First-principles data

At the HSE06 hybrid DFT level, AgAlSe2 (R-3m) shows a computed band gap of 1.8 eV. Experiment gives AgAlSe2 (I-42d) a band gap of 2.55 eV.
According to HSE06 hybrid DFT, Se (Pm-3m) has a volume of 22 Å³ per atom. Measurements on Se (P21/c) find a volume of 30.28 Å³/atom (diffraction).
At the r2SCAN meta-GGA level, V_Cu^{0} in CuCaBN (No. 129) (32-atom cell) shows a mean outward shift of the defect site's first shell of neighbours of 0.057 Å and a largest shift of a host atom of 0.176 Å.
At the HSE06+D3(BJ) level, V_P^{0} (site 3 of 4) in P (No. 38) (24-atom cell) shows a computed widest gap near the Fermi level of 0.601 eV, a computed gap between filled and empty levels of 0.577 eV, a net spin moment of the cell of 1 μB and a largest spin moment on one atom of 0.280 μB. In the lab, undoped P (orthorhombic layered black phosphorus, Cmce) shows a band gap of 0.3 eV (electrical measurements).
According to r2SCAN meta-GGA, the (11-20) facet of LaLuO2 (No. 166) (5.1 Å film) has a mean distance to the nearest neighbour of 2.320 Å, a distance between the film's outermost nuclei of 3.705 Å and a shortest distance between two atoms of 2.207 Å.
At the r2SCAN meta-GGA level, the (001) facet of Ti2GeO6 (No. 15) (10.1 Å film) shows an electron affinity of 4.5 eV.
At the BEEF-vdW level, Cu2Au3 (No. 12) shows a density of states within about 0.2 eV of the Fermi level of 0.276 states/eV per atom.
According to vdW-DF-C09, the (001) surface of LaIrAl2 (Cmcm) (14.6 Å film) (remark: doubtful: it includes the strain energy of another functional's geometry) has a surface energy of 1.7 J/m².
At the DFT-LDA level, the (001) facet of PtZrGe (No. 62) (7.7 Å film) shows a computed band gap of 0.0 eV.
At the HSE06 hybrid DFT level, the (001) facet of Sn2BaO3 (No. 74) (5.1 Å film) shows a computed smallest direct gap of 2.129 eV.
According to r2SCAN+D3(BJ), SnCdK2S4 (No. 5) has a computed band gap of 2.4 eV. In the lab, SnCdK2S4 (monoclinic) shows a band gap of 2.2 eV.
According to r2SCAN meta-GGA, Ta_Zn^{0} in ZnMoTa2 (No. 123) (32-atom cell, from the pure elements) has a defect formation energy of 0.4 eV.
At the HSE06 hybrid DFT level, As substituting for N (site 2 of 6) in ScGa5N6 (P3m1) (1 in 18) shows a computed widest gap near the Fermi level of 2.210 eV and a computed gap between filled and empty levels of 2.210 eV.
According to OFR2, V_Y^{0} in Tl2ScYTe4 (No. 10) (32-atom cell, from the pure elements) (remark: doubtful: it includes the strain energy of another functional's geometry) has a defect formation energy of 5.9 eV.
At the r2SCAN meta-GGA level, La2Rh3Hg (R-3m) shows an energy of formation of -0.6 eV per atom.
According to vdW-DF2, C_Si^{0} (site 1 of 2) in Ti2NbSi2C5 (No. 156) (30-atom cell, from the pure elements) (remark: doubtful: it includes the strain energy of another functional's geometry) has a defect formation energy of 3.0 eV.